Calculated properties

Crystal  Space group  Case  observed  Functional  Remark  Result
TaHfC<sub>2</sub>  #123  at the lattice parameters of TaNbC<sub>2</sub>  -  DFT (PBEsol)  -  density of states within about 0.2 eV of the Fermi level 0.258 states/eV per atom; mean Fermi velocity 8.130 10⁵ m/s; Drude plasma energy (mean over directions) 6.773 eV; Drude plasma energy (in the basal plane) 6.657 eV; Drude plasma energy (along c) 6.998 eV; resistivity times mean free path, ρλ (mean over directions) 9.346 10⁻¹⁶ Ω m²
Nb2TiC3  P-3m1  -  -  DFT (PBEsol)  -  volume 10.7 Å³ per atom
C  R-3m  -2.4% biaxial strain in the (0001) plane  unstrained C (Fd-3m): volume = 5.67 Å³/atom (diffraction)  DFT (LDA)  -  volume 8.3 Å³ per atom
4H-zinc sulfide  -  initial space group P63mc  -  DFT (LDA)  -  energy relative to the zinc blende structure 1.76 meV/atom
BaPt2  Fd-3m  -  -  DFT (PBEsol)  -  bulk modulus 125 GPa
GeSiC2  P-6m2  -1% uniaxial strain along [1-100]  -  PBE+D3(BJ)  -  hole mass (harmonic mean over directions) 0.529 m_e; shear modulus (Hill average) 52.85 GPa; Young's modulus (Hill average) 132.9 GPa; energy relative to the unstrained cell 1.969 meV/atom; uniaxial stress, positive in tension -4.242 GPa
hexagonal close-packed rhenium  -  -  C13 = 206 GPa (single crystal, 298 K), C33 = 683 GPa (hcp), C44 = 160.6 GPa (hexagonal, single crystal, 298 K), Poisson's ratio = 0.296 (hcp), longitudinal speed of sound = 5.3 km/s (polycrystal), transverse speed of sound = 2.93 km/s (hcp)  DFT (PBEsol)  -  elastic constant C13 245.9 GPa; elastic constant C33 717.8 GPa; elastic constant C44 170.8 GPa; Poisson's ratio (Hill average) 0.299; longitudinal speed of sound in a polycrystal 5.534 km/s; transverse speed of sound in a polycrystal 2.961 km/s
Ta<sub>2</sub>VN<sub>3</sub>  #189  -  -  DFT (PBE)  -  energy of formation -1.11 eV per atom
α-GeTe  R3m  -  band gap = 0.6 eV (distorted rock salt)  HSE06@PBE  -  calculated band gap 0.76 eV
NiAs-type IrSn  P63/mmc  +1.6% biaxial strain in the (0001) plane  -  DFT (PBEsol)  -  density of states within about 0.2 eV of the Fermi level 0.460 states/eV per atom; mean Fermi velocity 6.890 10⁵ m/s; Drude plasma energy (mean over directions) 6.162 eV; Drude plasma energy (in the basal plane) 6.655 eV; Drude plasma energy (along c) 5.035 eV; resistivity times mean free path, ρλ (mean over directions) 10.89 10⁻¹⁶ Ω m²
rutile iridium oxide  -  -  a = 4.49, c = 3.14 Å (rutile), density = 11.7 g/cm³ (tetragonal, 298 K)  DFT (r2SCAN)  -  lattice constant a 4.507 Å; lattice constant c 3.178 Å; density 11.54 g/cm³; mean distance to the nearest neighbour 1.968 Å
SrAl<sub>2</sub>  #227  at the lattice parameters of LaAl<sub>2</sub>  -  DFT (PBEsol)  -  lowest optical phonon at the zone centre (negative if imaginary) 138.4 cm⁻¹
Ba2NCl  R-3m  -  -  DFT (LDA)  -  bulk modulus 52 GPa
LaAl<sub>2</sub>Ge<sub>2</sub>  #164  -  -  DFT (PBEsol)  doubtful  Drude plasma energy (along c) 2.062 eV; resistivity times mean free path, ρλ (along c) 60.55 10⁻¹⁶ Ω m²
NiAsSe  #198  -  -  PET-OMAD-S (machine-learned potential)  -  longitudinal speed of sound in a polycrystal 5.051 km/s; transverse speed of sound in a polycrystal 2.763 km/s; elastic Debye temperature 363.0 K
TiSi<sub>2</sub>C<sub>3</sub>  #119  +3% (001) biaxial strain  -  GLLB-SC  -  hole mass (harmonic mean over directions) 0.820 m_e
Ru<sub>2</sub>Cu  #164  -  -  DFT (PBEsol)  -  elastic constant C13 131.2 GPa; elastic constant C33 438.7 GPa; elastic constant C44 92.31 GPa; Poisson's ratio (Hill average) 0.297; longitudinal speed of sound in a polycrystal 6.053 km/s; transverse speed of sound in a polycrystal 3.253 km/s
AlB2-type TiB2  P6/mmm  +2.4% uniaxial strain along [1-100]  -  DFT (PBE)  -  density of states within about 0.2 eV of the Fermi level 0.129 states/eV per atom; Drude plasma energy (mean over directions) 3.385 eV; resistivity times mean free path, ρλ (mean over directions) 24.64 10⁻¹⁶ Ω m²; energy relative to the unstrained cell 9.104 meV/atom; uniaxial stress, positive in tension 14.13 GPa
ordered Cd<sub>0.5</sub>Hg<sub>0.5</sub>Se  #160  -  -  Stillinger-Weber (force field)  -  volume 27.9 Å³ per atom
ordered Sc<sub>0.5</sub>Ga<sub>0.5</sub>N  #156  -  -  DFT (PBEsol)  -  calculated smallest direct gap 2.274 eV
LiScS<sub>2</sub>  #166  under 8 GPa  -  DFT (PBEsol)  -  volume 15.6 Å³ per atom
ordered CdSe<sub>0.75</sub>S<sub>0.25</sub>  #8  -  -  DFT (PBE)  -  calculated band gap 0.73 eV
ordered Cd<sub>0.5</sub>Zn<sub>0.5</sub>S  #115  under 0.5 GPa  -  DFT (PBEsol)  without LO-TO splitting  top optical phonon 310 cm⁻¹
AgNiSn<sub>2</sub>  #164  -  -  DFT (PBEsol)  -  resistivity at 300 K 8.9 μΩ cm
Ti<sub>2</sub>RuAl  #225  -  -  DFT (LDA)  doubtful: it includes the strain energy of another functional's geometry  energy of formation -0.46 eV per atom
ZrWN  P4/nmm  -  -  SevenNet-l3i5 (machine-learned potential)  without LO-TO splitting  top optical phonon 409 cm⁻¹
ZrSiC<sub>2</sub>  #160  under 5 GPa  -  DFT (PBEsol)  without LO-TO splitting  top optical phonon 789 cm⁻¹
ordered BaSe<sub>0.5</sub>S<sub>0.5</sub>  #123  -  -  DFT (PBEsol)  -  bulk modulus 43 GPa
Ga<sub>2</sub>AsN  #115  -  -  DFT (PBEsol)  -  bulk modulus 105 GPa
ordered Ga<sub>0.5</sub>Al<sub>0.5</sub>N  #156  -2.4% (0001) biaxial strain  -  RPBE  -  calculated band gap 2.71 eV
NaNSiO  #160  -  -  MS2  doubtful: the gap is so narrow that the bands may be crossed or inverted  calculated smallest direct gap 0.170 eV
Ni3Pd  P63/mmc  -  -  DFT (PBEsol)  -  lowest optical phonon at the zone centre (negative if imaginary) 98.31 cm⁻¹